Crystal; Space group; Case; Theory; Remark; Mean atomic volume [Å^3/atom]; experimental value
Zr4RuGa; P4/mcc; -; r2SCAN; -; 20.4; -
TiCu3Al8; C222; at 3 gigapascals; EAM (force field); doubtful: it relaxed to a cell whose proportions differ from the given one's by over 8%; 16.2; -
wurtzite ZnTe; P63mc; -; bond-order (force field); -; 27.4; volume 27.59 Å³/atom (diffraction)
CaAgBi; P63mc; at 4 gigapascals; HSE06; -; 24.9; -
CsCuF6; R-3; +0.5% equibiaxial strain in (10-10); PBEsol; -; 16.3; -
C3H3BrN2O3; P21/m; -1% equibiaxial strain in (001); HSE06+D3; -; 12.1; -
Li2Gd2Fe5Cu3; Pmmm; -; PBE+U; -; 15.1; -
B20 CrGe; P213; -3% biaxial strain in the (001) plane; PBEsol; -; 12.5; -